Calculated properties

Q: What does r2SCAN give for Nb substituting for V (site 2 of 2) in V3Mo8 [C2/m] (1 in 9)?
A: The DOS within ~0.4 eV of E$_{F}$ is 0.540 states/eV per atom.

Task: estimate the r2SCAN result for an arsenic dopant on an antimony site (5-fold site) in Cu$_{2}$LaSb$_{2}$ [Cmme] (1-in-12 replacement).
Answer: DOS within ~0.4 eV of E$_{F}$ 0.274 states/eV per atom

Task: estimate the BEEF-vdW result for a neutral vacancy on the vanadium sublattice in VRbN$_{2}$ [Fd-3m] (32-atom simulation cell) (remark: doubtful).
Answer: total magnetization of the cell 0.333 Bohr magnetons and largest local magnetic moment (spin contribution) 0.038 Bohr magnetons

Q: What does r2SCAN give for the (001) surface of SrCo4Ge6 [I-42m] (12.8 Å film)?
A: The E$_{surf}$ is 1.12 J m-2.

Task: estimate the HSE06 result for ZrIn$_{2}$Cl$_{6}$ [C2/m] (remark: doubtful: it includes the strain energy of another functional's geometry).
Answer: ΔE$_{f}$ -1.49 eV/atom

Task: estimate the PBEsol result for Al$_{2}$CuNiRu [I4mm].
Answer: compression modulus 185 GPa

Q: What does EAM (force field) give for the (10-10) AlAuNiZr surface [P-3m1] (slab thickness = 3.7 Å)?
A: The E$_{surf}$ is 1.63 J m-2.

Q: What does MACE-MPA-0 (machine-learned potential) give for CaLu2O4 [Cmcm]?
A: The ΔE$_{f}$ is -3.59 eV/atom.

Task: estimate the r2SCAN-L result for a sheet of Zr3SSe5 [P31m] (1 layer).
Answer: EA 5.05 eV

Q: What does HISS give for the (110) surface of TiO2-II [Pbcn] (7.0 Å film)?
A: The E$_{vac}$ − E$_{VBM}$ is 9.28 eV.
Experimentally, TiO2 (P42/mnm) has an ionisation energy of 8 eV ((110) face).

Task: estimate the HSE06 result for the (010) ZnCd$_{2}$S$_{3}$ surface [Pmn2$_{1}$] (slab thickness = 12.1 Å).
Answer: E$_{surf}$ 0.43 J m-2

Q: What does SG4 give for the (110) InTa$_{3}$ surface [P4/mmm] (slab thickness = 12.1 Å)?
A: The work function φ is 4.72 eV.

Q: What does HSE06 give for the (311) AlPt$_{3}$ surface [Pm-3m] (slab thickness = 7.0 Å)?
A: The DOS within ~0.2 eV of E$_{F}$ is 0.435 states/eV per atom.

Q: What does r2SCAN+D3(BJ) give for AgZn$_{3}$Cu$_{2}$Y$_{6}$ [I4mm]?
A: The ΔE$_{f}$ is -0.33 eV/atom.

Task: estimate the r2SCAN result for Ga substituting for Al (9-fold site) in PdAl3 [Pnma] (1 in 24).
Answer: cell parameter a 6.588 Å, cell parameter along the b axis 7.873 Å, lattice constant c 5.004 Å, average bond length at the dopant site (9 nearest neighbors) 2.776 Å and relative variation of the volume per atom 0.081 %

Q: What does TM give for Ti3Co2Al3 [P-62m]?
A: The DOS within ~0.2 eV of E$_{F}$ is 0.468 states/eV per atom.

Q: What does PBEsol give for a thin (100)-oriented layer of Ir$_{2}$Ti$_{2}$Y (thickness t ≈ 8 Å (ordered-cell indices))?
A: The DOS within ~0.2 eV of E$_{F}$ is 1.282 states/eV per atom.

Q: What does N12-SX give for the (101) Cs$_{2}$TeCl$_{4}$Br$_{2}$ surface [I4/mmm] (slab thickness = 12.2 Å) (remark: doubtful: it includes the strain energy of another functional's geometry)?
A: The E$_{surf}$ is 0.05 J m-2.

Q: What does r2SCAN+D3(BJ) give for a tin dopant on a zinc site in In$_{5}$ZnCa [P4/mmm] (1-in-4 replacement)?
A: The energy of substitution is 0.53 eV.

Task: estimate the r2SCAN result for a neutral vacancy on the antimony sublattice (site 4 of 7) in Al$_{3}$Ga$_{3}$InSb$_{7}$ [P1] (28-atom simulation cell).
Answer: avg. 1NN radial relaxation around the defect (+ outward, − inward) -0.377 Å and largest displacement of a host atom 1.044 Å

Q: What does r2SCAN give for the (001) surface of HfZr2 [Cmcm] (12.7 Å film)?
A: The E$_{surf}$ is 1.81 J m-2.

Task: estimate the r2SCAN result for AlB$_{3}$PSbAs$_{2}$ [Cm].
Answer: cell volume per atom 16.5 Å3/atom

Q: What does r2SCAN give for Se substituting for Cl in YbH2O2Cl [P21/m] (1 in 4)?
A: The cell parameter a is 6.283 Å, the cell parameter along the b axis is 3.577 Å, the lattice constant c is 6.763 Å, the average bond length at the dopant site (3 nearest neighbors) is 2.254 Å and the relative variation of the volume per atom is 6.564 %.

Task: estimate the r2SCAN result for a neutral tin-on-palladium antisite defect in Sn$_{2}$AuPdLa [P4/nmm] (30-atom supercell, referenced to the pure elements).
Answer: defect formation enthalpy ΔH$_{f}$ 1.86 eV

Task: estimate the PET-OMAD-S (machine-learned potential) result for the (110) GaAuCa$_{2}$ surface [Amm2] (slab thickness = 9.1 Å).
Answer: E$_{surf}$ 0.65 J m-2

Q: What does PET-OMAD-S (machine-learned potential) give for the (100) surface of NbIr [Pmma] (6.8 Å film)?
A: The E$_{surf}$ is 2.44 J m-2.

Task: estimate the PBEsol result for the (110) CuAgAuPd surface [P4mm] (slab thickness = 8.1 Å) (remark: doubtful).
Answer: work function φ 4.88 eV

Q: What does HSE06 give for B1 GaN?
A: The computed largest spacing between adjacent energy levels near the Fermi level is 1.943 eV and the computed occupied-unoccupied gap is 1.943 eV.
Measurements on GaN (P63mc) find a band gap of 3.44 eV (direct).

Task: estimate the PBEsol result for Zr substituting for Fe in Co2FeSi [Fm-3m] (1 in 8).
Answer: DOS within ~0.4 eV of E$_{F}$ 1.037 states/eV per atom, spin polarization P close to the Fermi level -61.43 %, total magnetization of the cell 37.58 Bohr magnetons and largest local magnetic moment (spin contribution) 2.744 Bohr magnetons

Q: What does DD-r2SCANH give for ScOF [P4$_{1}$2$_{1}$2]?
A: The computed largest spacing between adjacent energy levels near the Fermi level is 7.793 eV and the computed occupied-unoccupied gap is 7.793 eV.

Q: What does rMS-RPBEl give for a neutral H interstitial in TiNbZn2 [P4/mmm] (32-atom cell)?
A: The DOS within ~0.4 eV of E$_{F}$ is 0.620 states/eV per atom.

Q: What does MS1 give for the (10-10) C14 Ru$_{2}$Y surface (slab thickness = 9.0 Å)?
A: The work function φ is 3.01 eV.